| crystal | space group | method | computed bandgap energy [eV] | expt. |
|---|---|---|---|---|
| ZrZn$_{2}$K$_{2}$S$_{5}$ | Cmc2$_{1}$ | DFT-HSE06 | 2.52 | - |
| B$_{5}$AsP$_{4}$ | R3m | HSE06+D3 | 1.70 | - |
| CdSrB$_{2}$O$_{5}$ | P2$_{1}$/c | DFT-r2SCAN | 3.65 | - |
| Nb$_{2}$Cu$_{2}$TlRb$_{3}$O$_{2}$Te$_{6}$ | P2$_{1}$ | HSEsol | 1.89 | - |
| SrO | P63/mmc | DFT-r2SCAN | 3.67 | SrO (Fm-3m): band gap = 5.7 eV |
| NaMgAl3N4 | P-1 | DFT-HSE06 | 3.94 | - |
| TiNbO$_{7}$P | P2$_{1}$ | DFT-HSE06 | 3.93 | - |
| La2Pd2O5 | P42/m | DFT-HSE06 | 2.86 | - |
| Be$_{3}$Zn$_{2}$MgS$_{6}$ | Pc | DFT-HSE06 | 4.74 | - |
| CsCdAs | P4/nmm | DD-RSH-CAM with spin-orbit coupling | 0.92 | - |
| TiCsTe$_{2}$ | R$\bar{3}$m | r2SCAN+rVV10 | 0.00 | - |
| AlYO$_{3}$ | Ia$\bar{3}$ | DFT-HSE06 | 6.14 | - |
| Ti$_{3}$GaTl$_{9}$O$_{12}$ | P1 | DFT-HSE06 | 2.39 | - |
| Bi$_{2}$Au$_{5}$Cu$_{17}$ | I4/mmm | DFT-r2SCAN | 0.00 | - |
| Sc$_{3}$AsSe$_{3}$ | I4$_{1}$32 | DFT-HSE06 | 0.60 | - |
| MoO$_{3}$ | Pmc2$_{1}$ | DFT-HSE06 | 3.09 | MoO3 (orthorhombic alpha-MoO3, Pnma): band gap = 3.2 eV |
| Y$_{3}$LaN$_{4}$ | Pmn2$_{1}$ | DFT-HSE06 | 1.95 | - |
| Ga$_{3}$AgTe$_{5}$ | P2$_{1}$3 | DFT-HSE06 | 1.10 | - |
| Mo$_{2}$WTa$_{2}$O$_{14}$ | Pmn2$_{1}$ | DFT-HSE06 | 2.84 | - |
| LiBiO3 | C2/m | DFT-HSE06 | 2.74 | LiBiO3 (Pccn): optical gap = 1.63 eV (diffuse reflectance) |
| NaLiBi2Se4 | R3m | DFT-HSE06 | 1.05 | - |
| Al$_{3}$ScC$_{3}$ | P6$_{3}$/mmc | DFT-r2SCAN | 0.28 | - |
| AlInSb$_{2}$ | P$\bar{4}$m2 | r2SCANh | 1.43 | - |
| ZnO | - | DFT-HSE06 | 2.53 | band gap = 3.2 eV (300 K) |
| SrMg2Te3 | Pnma | DFT-HSE06 | 2.30 | - |
| δ-V$_{2}$LiO$_{5}$ | - | PBE0 | 2.83 | - |
| RhGa$_{13}$In$_{2}$O$_{24}$ | P1 | r2SCANh | 2.73 | - |
| PdAlGe$_{2}$Ir$_{2}$Te$_{3}$ | P2$_{1}$/c | DFT-HSE06 | 0.09 | - |
| Al$_{2}$Te$_{3}$ | P2$_{1}$/c | G0W0 with spin-orbit coupling | 2.85 | Al2Te3 (phase not stated): band gap = 2.5 eV |
| Be$_{3}$Rh$_{4}$Nb | P4/mmm | DFT-r2SCAN | 0.00 | - |
| VRhO$_{4}$ | Cmcm | r2SCAN+U | 0.80 | - |
| ScCu$_{2}$YTeSe$_{3}$ | Pm | DFT-HSE06 | 1.19 | - |